Calculated properties

Compound; Space group; System; Method; Remark; Result; measured
tetragonal Ti3ScAs2; I4mm; -; r2SCAN; -; magnetic moment 0.00 μ_B/atom; -
rhombohedral BaAl2O7B2; R32; -; r²SCAN0; -; heat of formation -3.12 eV/atom; -
NaInS2; R-3m; -; Boltzmann equation in r²SCAN; -; "ratio of coherence conductivity κ_c to total lattice thermal conductivity κ_L at 300 K (BTE with the r2SCAN functional) 5.91 %; lattice thermal conductivity anisotropy ratio κ_max/κ_min at 300 K (BTE, r2SCAN) 1.78; lattice thermal conductivity along the least conductive direction at 300 K (BTE, r2SCAN) 1.89 W/(m K); average phonon broadening relative to mode frequency at 300 K from the BTE with the r2SCAN functional 3.71 %; r2SCAN BTE lattice thermal conductivity at 300 K, averaged over x, y and z 2.87 W/(m K)"; -
orthorhombic InBa2SbSe5; Cmc2_1; (010)-oriented surface; r2SCAN; -; ionisation energy 5.53 eV; -
ScNb4C4; I4/m; (001) surface; r2SCAN; -; surface energy 1.90 J m⁻²; -
orthorhombic Sm2BaO4; Pnma; -; r2SCAN; -; cell volume per atom 16.6 A^3/atom; -
tetragonal GaAg4; I4/m; -; r2SCAN; -; cell volume per atom 17.0 A^3/atom; -
trigonal BeCaO2; P3_121; -; r2SCAN; -; heat of formation -3.06 eV/atom; -
Y5Sn3; P63/mcm; -; r2SCAN; -; "shear modulus 48 GPa; elastic modulus 116 GPa"; -
CsCl-type InPd; -; (211)-oriented surface; r2SCAN; -; E_vac − E_F 4.49 eV; -
orthorhombic CdSi2O5; Pbam; -; r2SCAN; -; calculated band gap E_g 4.23 eV; -
monoclinic AlAg3Sr2; Cm; -; r2SCAN; -; magnetic moment 0.00 μ_B/atom; -
monoclinic In7Mg2; C2/m; spin-orbit: if heavy; r2SCAN; -; "logarithmic average phonon frequency ω_log 6.8 meV; clean-limit London penetration depth (r2SCAN, with any spin-orbit correction) 34 nm; ξ_clean (r²SCAN, incl. spin-orbit coupling correction, if any) 357 nm; spread of the SC gap Δ(k) over the FS (r2SCAN, incl. any SOC correction) 27 %; λ⟨ω²⟩ (r2SCAN, with any SOC correction) 70 meV²"; -
orthorhombic SnHfO4; Cmmm; -; HSEsol; -; cell volume per atom 12.1 A^3/atom; -
orthorhombic Be2ZnS3; Fdd2; -; DD-RSH-CAM with spin-orbit coupling; -; calculated band gap E_g 4.68 eV; -
Cu3AsSe2S2; Pmn21; temperature: 300; Boltzmann equation in r²SCAN; without scattering by electrons; "r2SCAN BTE lattice thermal conductivity at 300 K, averaged over x, y and z 3.82 W/(m K); lattice thermal conductivity along the least conductive direction at 300 K (BTE, r2SCAN) 3.43 W/(m K); lattice thermal conductivity anisotropy ratio κ_max/κ_min at 300 K (BTE, r2SCAN) 1.22"; -
Cu3As; Pm-3m; (210) surface; r2SCAN; -; surface energy 0.84 J m⁻²; -
defect chalcopyrite zinc indium selenide; -; -; HSE06; -; cell volume per atom 27.7 A^3/atom; volume 26.60 Å³/atom (diffraction)
ZrNiIr; Imma; -; r2SCAN; -; magnetic moment 0.00 μ_B/atom; -
NaZn2InTe4; I-42m; -; phonons at Γ and the response to a field (r²SCAN+rVV10); -; "static permittivity entered in the AMSET transport calculation 9.9; effective polar-mode energy E_po 21 meV"; -
zircon-type samarium vanadate; -; -; HSE06; 4f levels left out; calculated smallest direct gap 4.51 eV; -
tetragonal Pd7Fe5; P4/mmm; (111)-oriented surface; r2SCAN; -; surface energy 1.89 J m⁻²; -
Cu3GeSe4; I-42m; -; r2SCAN; -; bulk resistivity at room temperature 29.9 micro-ohm cm; -
hexagonal AlTe (aluminum monotelluride); P6_3/mmc; -; AMSET without the carriers' screening of phonons (r²SCAN's bands fitted to HSE06's, with spin-orbit coupling); -; "AMSET hole drift mobility at T = 600 K 25 cm²/(V s); peak thermoelectric power factor (PF) for holes calculated with AMSET at 600 K 10.5 μW/(cm K²); AMSET thermopower at 600 K for 10¹⁹ cm⁻³ hole doping 400 μV K⁻¹; maximum p-type thermoelectric figure of merit at 600 K (assumed κ_L) 0.48; hole mobility μ_h at 600 K along the second-highest-mobility axis (AMSET) 9 cm²/(V s); intrinsic hole–polar-phonon scattering rate at 600 K 81.6 per ps"; -
tetragonal Rb3Ta(O2)4 (rubidium tetraperoxotantalate); I-42m; -; HSE06; -; "calculated smallest direct gap 5.53 eV; calculated energy gap including spin-orbit interaction 5.37 eV; mass density 4.51 g cm⁻³; decomposition energy ΔE_d (compound minus competing phases) 110 meV/atom"; -
orthorhombic ordered HgTe0.25Se0.75; Pmn2_1; -; Meep, on r²SCAN+rVV10; -; "248 nm extinction ratio as a wire-grid polarizer 15.6 dB; wire-grid transmission for the passed polarisation at 248 nm 47 %"; -
orthorhombic W3Ta; Immm; -; the Boltzmann equation for a metal (on r²SCAN's electron-phonon coupling, with PBEsol's spin-orbit correction); -; "electronic mean free path ℓ at T = 300 K from r²SCAN, with any spin–orbit coupling correction included 25.6 nm; ρ_ph(300 K) from r2SCAN with any SOC correction 5.02 micro-ohm cm; ρ(300 K) for 8 nm × 8 nm wire (r2SCAN, SOC-corrected where applicable) 19.7 micro-ohm cm; electron mean free time in the Drude model at 300 K 25.8 fs; r2SCAN electrical resistivity anisotropy ratio (max/min, including any SOC correction) 1.10; electrical resistivity due to phonon scattering at 300 K in the direction of highest conductivity (r²SCAN plus any spin-orbit coupling correction) 4.83 micro-ohm cm"; -
monoclinic Ta2NiMg2O8; C2/m; temperature: 300, grain: 50; Boltzmann equation in r²SCAN; without scattering by spins; "r2SCAN BTE lattice thermal conductivity at 300 K, averaged over x, y and z 10.63 W/(m K); lattice thermal conductivity along the least conductive direction at 300 K (BTE, r2SCAN) 3.95 W/(m K); lattice thermal conductivity anisotropy ratio κ_max/κ_min at 300 K (BTE, r2SCAN) 4.65; direction-averaged κ_L (r2SCAN, 300 K, 50 nm grains) 5.6 W/(m K)"; -
orthorhombic Pd2MgCa2; Immm; -; r2SCAN; -; "bandwidth of hyperbolic dispersion 0.00 eV; chroma C* 12; color coordinate L* 79; a* (+ red, − green) 9; b* 7; lowest plasma energy ħω_p over all polarisations 4.57 eV"; -
orthorhombic neodymium gallate; -; -; HSE06; 4f levels left out; calculated band gap E_g 5.55 eV; band gap 3.8 eV (single crystal)
rhombohedral Ba8Sb10O27; R-3; -; r2SCAN; -; heat of formation -1.99 eV/atom; -
hexagonal Sn3Zr5N; P6_3/mcm; (10-11)-oriented surface; r2SCAN; -; surface energy 1.58 J m⁻²; -